Simulation summary

Calculations on TlSnNb2S4 (Pmm2) with r2SCAN+rVV10 yield a ΔEf of -1.01 eV/atom.
Calculations on a Ba2SiS3F2(101) slab (Pnma, No. 62) with r2SCAN+rVV10 yield an E_surf of 0.60 J m-2.
Calculations on Ti5N2 (C2/c, No. 15) with r2SCAN yield a density of 4.83 g cm⁻³, an energy above the lowest-energy combination of other phases of 30 meV atom⁻¹, a cohesive energy of 5.93 eV/atom and a density of states at the Fermi level of 0.52 per eV per atom.
Calculations on an interstitial H atom in MoWS4 (P-6m2, No. 187) with the study of a defect (r2SCAN+rVV10, against HSE06's band edges) yield a defect formation energy (DFE) with EF at the center of the band gap, under defect-favoring growth conditions of 2.09 eV.
Calculations on NiSi (P6/mmm) with r2SCAN yield a cell volume per atom of 12.5 A^3/atom. In experiments on NiSi (Pnma), the volume is 12.09 Å³/atom (diffraction).
Calculations on HgCs5Cl4 (P4/mmm, No. 123) with r2SCAN+rVV10 yield a cell volume per atom of 36.0 A^3/atom.
With r2SCAN with the RPA's correction, we obtain for D019 YAl3 (P63/mmc) a RPA-corrected mean E_vac for a set of vacancies of 1.56 eV.
Calculations on InCuCoNb (F-43m, No. 216) with r2SCAN yield a ΔEf of -0.01 eV/atom.
With r2SCAN, we obtain for Ru2CuCl6 (Cm, No. 8) a density of 4.32 g cm⁻³, an energy above the lowest-energy combination of other phases of 30 meV atom⁻¹ and a cohesive energy of 3.38 eV/atom.
With r2SCAN+rVV10, we obtain for a CsFrS(101) slab (P4/nmm, No. 129) an ionisation potential from a semi-local functional of 2.75 eV and a semi-local DFT electron affinity (EA) of 0.85 eV.
Calculations on Sr6Pb12O4H4S15I2 (C2/m, No. 12) with vdW-DF3-opt2 yield a net spin moment of 0.00 μ_B/atom.
With r2SCAN, we obtain for NaCu3Ru4O12 (Im-3) a ΔEf of -1.13 eV/atom.
With r2SCAN, we obtain for LaWN3 (R3c) a cell volume per atom of 13.0 A^3/atom.
With r2SCAN+U, we obtain for Cu2PbO4 (P4/mnc, No. 128) a calculated E_gap of 0.25 eV.
Calculations on Be12BC7 (R-3, No. 148) with HSE06 yield a calculated E_gap of 2.38 eV.
Calculations on a CuF2(110) slab (Pnnm, No. 58) with HSE06, as a correction to r2SCAN+rVV10 yield a HSE06 ionization potential of 9.07 eV and an EA (HSE06, most stable surface) of 4.90 eV.
Calculations on IrSiS (P21/c) with the study of doping limits (r2SCAN+rVV10, against HSE06's band edges) yield a p-type doping limit above the VBM of 0.18 eV, an n-type pinning energy below the CBM of -0.41 eV and a max(n-type doping limit below CBM, p-type doping limit above VBM) of 0.18 eV.
Calculations on OsTh2La2Na (P-3m1, No. 164) with PBEsol yield a net spin moment of 0.00 μ_B/atom.
Calculations on a Ru6V3Ta(113) slab (P2_1/m, No. 11) with r2SCAN yield an E_surf of 2.64 J m-2.
Calculations on the (001) surface of Ge4Ir4O5 (P-1) (slab: large) with r2SCAN yield an energy of hydrogen adsorption with the regularized-restored SCAN (r²SCAN) functional of -0.52 eV, an E_ads of OOH (r2SCAN) of 2.94 eV and a r2SCAN adsorption energy of H relative to that of OOH of -3.47 eV.
With QSGW with the vertex, we obtain for monoclinic ZnSiO3 pyroxene a bandgap Eg (QSGW + vertex) of 7.67 eV and a minimum direct band gap from QSGW with vertex corrections of 7.86 eV.
Calculations on Tl2TeO3 (P-3, No. 147) with r2SCAN yield a density of 7.51 g cm⁻³, an energy above the lowest-energy combination of other phases of 55 meV atom⁻¹ and a cohesive energy of 3.43 eV/atom.
With r2SCAN+rVV10, we obtain for the (010) surface of Li3Al5Te8 (P1) an E_surf of 0.47 J m-2.
Calculations on Al2Co (Fm-3m, No. 225) with r2SCAN, from the Fermi surface yield a mean free-carrier plasma frequency ωpl of 6.55 eV.
Calculations on TaS2 (P6_3mc, No. 186) with r2SCAN+rVV10 yield a cell volume per atom of 19.7 A^3/atom. Experiment gives TaS2 (Fmm2) a volume of 35.06 Å³/atom (diffraction).
With HSE06, we obtain for Mo7Sb8S14 (P3, No. 143) a calculated smallest direct gap of 0.95 eV and a calculated band-gap energy (incl. SOC) of 0.66 eV.
Calculations on an Al7Ga3Co2Zr2(118) slab (I4mm, No. 107) (spin polarisation off) with r2SCAN yield an E_surf of 1.56 J m-2.
With r2SCAN, we obtain for Al2Os3Mo (P-3m1, No. 164) a cell volume per atom of 14.1 A^3/atom.
With r2SCAN, we obtain for Ca2AgReO6 (P21/c) a bulk modulus K of 98 GPa.
With r2SCAN, we obtain for an Ir2Ti(311) slab (Cmmm, No. 65) (slab: large) an energy of fluorine adsorption with the regularized-restored SCAN (r²SCAN) functional of -1.90 eV.
Calculations on CuScS2 (C2/m) with r2SCAN yield a net spin moment of 0.00 μ_B/atom.
Calculations on Ra5Sb4Te3 (P-3m1, No. 164) (face: (0 1 4)) with r2SCAN+rVV10 yield a minimum surface energy among terminations of the (014) plane of 0.37 J m-2 and a Φ_(014) (most stable termination) of 3.41 eV.